Computed values

Within PBEsol, cubic Rb2CaZnF6 (space group Fm-3m, no. 225) (on the lattice of Rb2CaCdF6) is found to have a theoretical bandgap energy of 5.2 eV. Within PBEsol, trigonal TiMoCN (space group P-3m1, no. 164) is found to have a theoretical bandgap energy of 0.0 eV. Within DD-r²SCANH, CdZn3Se4 (space group P-4m2) (-0.75% biaxial strain in the (110) plane) is found to have a theoretical bandgap energy of 2.4 eV. When CdZn3Se4 (alloy, F-43m) is measured, the band gap is 2.46 eV (film, 15 K, photoluminescence). beta-diplatinum silicide was studied in PBEsol, where its theoretical bandgap energy equals 0.0 eV.